## Sr2TiSnO6 (I4/m), +1.2% biaxial strain in the (001) plane
DFT-PBE results
cell parameter a: 5.718 Å
c lattice constant: 8.039 Å
density: 5.533 g cm⁻³
average nearest-neighbor distance: 2.123 Å
d_min(Sn–first shell): 2.059 Å
longest Sn bond length in the first coordination shell: 2.088 Å

## Br₂H₄MnO₂ (C2/m), uniaxial [010] strain of +3%
DFT-PBEsol results
remark: not the ground state
V/N: 14 Å^3/atom

## Ag₄Li₂S₃ (P-3m1)
MACE-MPA-0 (machine-learned potential) results
remark: doubtful: it includes the strain energy of another functional's geometry
ΔH_f: -0.3 eV atom⁻¹

## aluminum nitride (Fm-3m)
PBE+D3 results
V/N: 8 Å^3/atom
lab value: AlN (P63mc): volume 10.43 Å³/atom (diffraction)

## BaCrSb₂ (I4/mmm)
DFT-PBE results
remark: doubtful: it includes the strain energy of another functional's geometry
ΔH_f: -0.4 eV atom⁻¹

## AlInTe₂ (R-3m), uniaxial [11-20] strain of -1.2%
DFT-PBE results
cell parameter a: 4.160 Å
c lattice constant: 23.53 Å
density: 5.655 g cm⁻³
average nearest-neighbor distance: 2.975 Å
d_min(Al–first shell): 2.844 Å
longest Al bond length in the first coordination shell: 2.867 Å

## Bi₄Ni₃ (C2/m), (001)-plane biaxial strain: +3%
DFT-PBE results
relative change in the (001) interplanar spacing: -3.402 %

## CuAu-ordered AlGaN₂ (P-4m2), uniaxial [001] strain of -3%
PET-MAD-S 1.6+D3(BJ) (machine-learned potential) results
V/N: 11 Å^3/atom

## L11 NiCu (R-3m), -2% biaxial strain in the (0001) plane
WC results
remark: doubtful
net magnetic moment μ: 0.0 Bohr magnetons per atom

## GaSSeTl, sheet
HSEsol results
remark: doubtful
ionization potential (IP): 6.2 eV

## Bi₂GaInO₆ (P-6m2)
DFT (LDA) results
remark: doubtful: it includes the strain energy of another functional's geometry
ΔH_f: -1.7 eV atom⁻¹

## HgSeTe₂Zn₂ (P3m1)
DFT-PBE results
remark: doubtful: the gap is so narrow that the bands may be crossed or inverted
calculated lowest direct bandgap: 0.019 eV

## MgPd₂Ti (P4/mmm), cell parameters taken from TiPd₂Zn
DFT-PBE results
remark: doubtful: the k-mesh, or the interpolation on it, may be too coarse
D(E) averaged from about 0.2 eV below to about 0.2 eV above E_F: 0.923 states/eV per atom
average Fermi velocity: 2.890 10⁵ m/s

## HKO₆V₂ (R3), cell parameters taken from AgHV₂O₆
mBJ results
calculated lowest direct bandgap: 3.178 eV

## CSi₁₁ (Pm), (001)-plane biaxial strain: -1%
DFT (r2SCAN) results
V/N: 18 Å^3/atom

## Fe₂NiRu (P2/m)
DFT-PBE results
net magnetic moment μ: 1.2 Bohr magnetons per atom

## chalcopyrite As₂BeSn, uniaxial [110] strain of -0.5%
DFT-PBEsol results
min. optical phonon freq. at Γ (imag. as negative): 75.31 cm-1

## CTeZn₃ (Pmmm)
rSCAN results
remark: doubtful: it includes the strain energy of another functional's geometry
ΔH_f: 0.3 eV atom⁻¹

## Pb3S2Te (I4/mmm), -1% uniaxial strain along [001]
DFT (LDA) results
energy relative to the unstrained structure: 1.341 meV per atom
tension-positive uniaxial stress: -1.546 GPa

## CoO₅SrY₂ (Immm), under biaxial strain of +2.4% in the (001) plane, other dimensions fixed
DFT-PBEsol results
remark: doubtful: the k-mesh, or the interpolation on it, may be too coarse
net magnetic moment μ: 0.2 Bohr magnetons per atom

## CaO₆Sn₂Sr (P4/mmm)
DFT-PBE results
remark: doubtful
orientationally averaged effective hole mass (harmonic average): 1.034 m₀

## CoGeNiSi (Pm), uniaxial [100] strain of -2.4%
DFT-PBE results
D(E) averaged from about 0.2 eV below to about 0.2 eV above E_F: 0.316 states/eV per atom
energy relative to the unstrained structure: 2.042 meV per atom
tension-positive uniaxial stress: -2.329 GPa

## As₂Ga₃P (Cc)
DFT-PBEsol results
V/N: 22 Å^3/atom

## In₂LaN₃ (P-3m1)
DFT-PBE results
single-crystal elastic constant C33: 244.6 GPa
single-crystal elastic constant C44: 54.57 GPa

## HgSe₂Zn (P3m1)
DFT (r2SCAN) results
V/N: 26 Å^3/atom

## WMoO6 (P21/m), -1% biaxial strain in the (001) plane
rVV10 results
orientationally averaged effective hole mass (harmonic average): 1.717 m₀
energy relative to the unstrained structure: 2.284 meV per atom
⟨σ_∥⟩ (tension positive): -2.886 GPa

## CdMnS₂ (Cm)
DFT-PBEsol results
V/N: 22 Å^3/atom

## Cd₃STe₂ (P-3m1)
PET-OMAD-S (machine-learned potential) results
ΔH_f: -0.3 eV atom⁻¹

## C₂GeSn₂ (R3m)
DFT-PBEsol results
D(E) averaged from about 0.2 eV below to about 0.2 eV above E_F: 0.230 states/eV per atom

## anatase titania, under an applied pressure of 4.5 GPa
MACE-MPA-0 (machine-learned potential) results
V/N: 12 Å^3/atom
lab value: TiO2 (I41/amd) at ambient pressure: volume 11.35 Å³/atom (298 K, diffraction)

## BaMo₂O₆Sr (P4/mmm), (110)-plane biaxial strain: +1%
DFT-PBEsol results
⟨σ_∥⟩ (tension positive): 3.386 GPa

## Nb₂SeTe₇W₂ (P3m1)
rev-vdW-DF2 results
calculated E_g: 0.0 eV